With HSE06, we obtain for Sn₂OF₅ (space group C2/m) a computed least direct gap of 3.94 eV.
Calculations on ordered CoI₀.₅Cl₁.₅ (space group C2) with r2SCAN yield a density of 3.28 g/cm³ and a cohesive energy of 3.25 eV/atom.
Calculations on tetragonal Sr₂NiMoO₆ with r²SCAN+U yield a largest atomic moment of 1.70 μB, a magnetisation of 0.00 T and a lead of parallel spins over the best other order of -17 meV per magnetic atom. In experiments on Sr2NiMoO6 (I4/m), the ordered moment is 1.88 μB (for Ni, 20 K, neutron powder diffraction).
Calculations on YPb intermetallic (space group Cmcm) with the RPA on formation and cohesion (on PBEsol's orbitals) yield a formation energy by the RPA of -0.64 eV per atom and a cohesive energy by the RPA of 4.06 eV per atom.